How well do first-principles methods describe U3Co3Sb4 (I-43d)?

Band gap: calculated: PBE 0.00 eV; HSE06 0.00 eV; r2SCAN 0.00 eV | measured: 0 eV (metallic, no gap)